{"formula": "SnSi5Ge6", "sg": "Pmm2", "case": "V(Si)^{0} defect (site 1 of 3), 24-atom cell", "xc": "GFN1-xTB (tight binding)", "calculated gap between filled and empty levels [eV]": 0.000}
{"formula": "Hf2Zr2S3Se5", "sg": "P3m1", "xc": "GGA-PBEsol", "calculated gap between filled and empty levels [eV]": 0.077}
{"formula": "aktashite (Cu6Hg3As4S12)", "case": "As(S)^{0} defect (site 4 of 4), 25-atom cell", "xc": "GGA-PBE", "calculated gap between filled and empty levels [eV]": 0.000}
{"formula": "Cd2AsCl", "sg": "P3m1", "case": "Cu(Cd) defect (3-fold site), under -1.2% of biaxial strain in the (0001) plane (on the ordered crystal's own axes), 25% Cu", "xc": "PBE+D3(BJ)+U", "calculated gap between filled and empty levels [eV]": 0.000}
{"formula": "TiSn2S6", "sg": "C2/m", "case": "Al substituting for Sn, 1 in 6", "xc": "LDA", "calculated gap between filled and empty levels [eV]": 0.000}
{"formula": "K2AgBi", "sg": "Cmcm", "case": "Ag(Bi)^{0} defect, 32-atom cell", "xc": "GGA-PBE", "calculated gap between filled and empty levels [eV]": 0.000, "calculated widest gap near the Fermi level [eV]": 0.226}
{"formula": "Ga5AlSb6", "sg": "P2", "case": "V(Ga)^{0} defect (site 2 of 3), 24-atom cell", "xc": "GGA-PBEsol", "calculated gap between filled and empty levels [eV]": 0.000}
{"formula": "GaAlN2", "sg": "Pmc21", "case": "H(i)^{0} defect, 32-atom cell", "xc": "HSE06@PBE", "calculated gap between filled and empty levels [eV]": 1.958, "net spin moment of the cell [μB]": 1, "largest spin moment on one atom [μB]": 0.193}
{"formula": "Pb2SSe", "sg": "R-3m", "case": "P substituting for S, 14.3% P", "lab value": "undoped PbS0.5Se0.5 (alloy, Fm-3m): band gap 0.33 eV (300 K)", "xc": "GGA-PBE", "calculated gap between filled and empty levels [eV]": 0.000, "calculated widest gap near the Fermi level [eV]": 0.238}
{"formula": "hexagonal sodium bismuthide", "sg": "P63/mmc", "case": "V(Bi)^{0} defect, 24-atom cell", "xc": "r2SCAN+D4", "calculated gap between filled and empty levels [eV]": 0.000}
{"formula": "Sn2Si4C3Ge3", "sg": "P3m1", "xc": "PBE+D3", "calculated gap between filled and empty levels [eV]": 0.000}
{"formula": "SiGe", "sg": "Imm2", "case": "V(Si)^{0} defect, under -1% of biaxial strain in the (001) plane ({100} on the underlying tetragonal axes), 32-atom cell", "xc": "LDA", "calculated gap between filled and empty levels [eV]": 0.000}